Simulation summary

Compound; Space group; Functional; Remark; Result; experimental value
VAs2O6; P-31m, #162; r2SCAN+U; -; "largest atomic moment 2.29 μB; magnetisation 0.00 T; lead of parallel spins over the best other order -10 meV per magnetic atom"; -
Ti2VAl; P42/mmc, #131; r²SCAN; the magnetic order is undecided; "largest atomic moment 1.76 μB; magnetisation 0.07 T; size of the spin polarisation at Fermi level 3 %; lead of parallel spins over the best other order -135 meV per magnetic atom"; -
Fe8Ga3O16; Cmc21, #36; r2SCAN+U; the magnetic order is undecided; "largest atomic moment 3.93 μB; magnetisation 0.00 T"; -
Mn2Au2Te; P4/nmm, #129; r2SCAN+rVV10; -; "largest atomic moment 4.21 μB; magnetisation 0.00 T; size of the spin polarisation at Fermi level 0.00 %; lead of parallel spins over the best other order -168 meV per magnetic atom"; -
CsSrFe3O6; P21; HSE; -; "largest atomic moment 3.73 μB; magnetisation 0.00 T; lead of parallel spins over the best other order -264 meV per magnetic atom"; -
Fe3Co3Pt2; R-3m, #166; r²SCAN; -; "largest atomic moment 3.11 μB; magnetisation 1.78 T; size of the spin polarisation at Fermi level 56 %; lead of parallel spins over the best other order 156 meV per magnetic atom"; -
Li3IrO3; Immm, #71; r²SCAN; -; "largest atomic moment 0.79 μB; magnetisation 0.00 T; lead of parallel spins over the best other order -49.4 meV per magnetic atom"; -
In2RuO6; P21212, #18; r²SCAN; -; "largest atomic moment 1.08 μB; magnetisation 0.21 T; size of the spin polarisation at Fermi level 100 %; lead of parallel spins over the best other order 4 meV per magnetic atom"; -
CrP; Pnma, #62; r²SCAN; -; "largest atomic moment 2.32 μB; magnetisation 0.00 T; size of the spin polarisation at Fermi level 0.00 %; lead of parallel spins over the best other order -70 meV per magnetic atom"; -
Na2RuTaO6; P21/c, #14; r²SCAN; -; "largest atomic moment 1.35 μB; magnetisation 0.00 T; lead of parallel spins over the best other order -174 meV per magnetic atom"; -
1T-VSe2; -; r2SCAN+rVV10; the magnetic order is undecided; "largest atomic moment 1.23 μB; magnetisation 0.20 T; size of the spin polarisation at Fermi level 83 %; lead of parallel spins over the best other order 3 meV per magnetic atom"; -
KFeO2; C2/c, #15; r2SCAN+U; -; "largest atomic moment 3.67 μB; magnetisation 0.00 T; lead of parallel spins over the best other order -109.3 meV per magnetic atom"; KFeO2 (Pbca): ordered moment = 3.91 μB (for Fe)
CoRuWTe6; P-1, #2; r2SCAN+rVV10; the magnetic order is undecided; "largest atomic moment 1.11 μB; magnetisation 0.06 T; size of the spin polarisation at Fermi level 74 %; lead of parallel spins over the best other order 0.0 meV per magnetic atom"; -
Ni2MoS5; P63/mmc, #194; r2SCAN+rVV10; the magnetic order is undecided; "largest atomic moment 0.35 μB; magnetisation 0.02 T; size of the spin polarisation at Fermi level 1 %; lead of parallel spins over the best other order -1 meV per magnetic atom"; -
Ni4Pd4Cu; I4/mmm, #139; r²SCAN; the magnetic order is undecided; "largest atomic moment 0.92 μB; magnetisation 0.41 T; size of the spin polarisation at Fermi level 44 %; lead of parallel spins over the best other order 1 meV per magnetic atom"; -
Co2NbMoS6; C2/m, #12; r2SCAN+rVV10; -; "largest atomic moment 2.12 μB; magnetisation 0.01 T; size of the spin polarisation at Fermi level 13 %; lead of parallel spins over the best other order -39 meV per magnetic atom"; -
DyNiPtO4; Pnma, #62; r2SCAN+U; "4f moments left out; the magnetic order is undecided"; "largest atomic moment 1.68 μB; magnetisation 0.44 T; lead of parallel spins over the best other order 0.0 meV per magnetic atom"; -
Ti4CrGa14Ge; I4/m, #87; GGA-PBEsol; the magnetic order is undecided; "largest atomic moment 1.52 μB; magnetisation 0.05 T; size of the spin polarisation at Fermi level 26 %; lead of parallel spins over the best other order 3 meV per magnetic atom"; -
FeIn2SiSe6; P21, #4; r2SCAN+rVV10; -; "largest atomic moment 3.31 μB; magnetisation 0.00 T; lead of parallel spins over the best other order -5 meV per magnetic atom"; -
GeRu2O6; P-421m; r²SCAN; -; "largest atomic moment 0.91 μB; magnetisation 0.00 T"; -
Fe11O16; R-3m; r2SCAN+U; -; "largest atomic moment 3.96 μB; magnetisation 1.01 T; lead of parallel spins over the best other order -142 meV per magnetic atom"; -
CuBeO2; P42/mmc; r2SCANh; -; "largest atomic moment 0.68 μB; magnetisation 0.00 T; lead of parallel spins over the best other order -8 meV per magnetic atom"; -
BaFe4Sb12; Im-3; r²SCAN; -; "largest atomic moment 1.48 μB; magnetisation 0.00 T; size of the spin polarisation at Fermi level 0.00 %; lead of parallel spins over the best other order -44 meV per magnetic atom"; -
CoPd2Zn3; P4/mmm, #123; r²SCAN; -; "largest atomic moment 1.45 μB; magnetisation 0.00 T; size of the spin polarisation at Fermi level 0.00 %; lead of parallel spins over the best other order -10.6 meV per magnetic atom"; -
LuMgTiH7; P-1, #2; r2SCAN+rVV10; -; "largest atomic moment 0.54 μB; magnetisation 0.03 T; size of the spin polarisation at Fermi level 8 %"; -
Eu2Y2Se5; C2/m, #12; r²SCAN; the magnetic order is undecided; "largest atomic moment 6.84 μB; magnetisation 0.61 T; size of the spin polarisation at Fermi level 99 %; lead of parallel spins over the best other order 0.0 meV per magnetic atom"; -
SrNi6PtAl6O18; R-3, #148; HSE; -; "largest atomic moment 1.67 μB; magnetisation 0.00 T; lead of parallel spins over the best other order -37 meV per magnetic atom"; -
Bi2FeO5; P1, #1; r2SCAN+U+rVV10; the magnetic order is undecided; "largest atomic moment 3.86 μB; magnetisation 0.15 T; lead of parallel spins over the best other order -52 meV per magnetic atom"; -
Cu5RuO4; C2/m; r²SCAN; the magnetic order is undecided; "largest atomic moment 1.04 μB; magnetisation 0.00 T; size of the spin polarisation at Fermi level 0.00 %; lead of parallel spins over the best other order -47 meV per magnetic atom"; -
MgCoS2; Cm, #8; r2SCAN+rVV10; -; "largest atomic moment 2.15 μB; magnetisation 0.00 T; size of the spin polarisation at Fermi level 0.00 %"; -
ScNbMn4; R3m, #160; r2SCAN+rVV10; -; "largest atomic moment 3.03 μB; magnetisation 0.54 T; size of the spin polarisation at Fermi level 41 %"; -
Nb2VS4; P-31m; r2SCAN+rVV10; the magnetic order is undecided; "largest atomic moment 2.09 μB; magnetisation 0.09 T; lead of parallel spins over the best other order -155 meV per magnetic atom"; -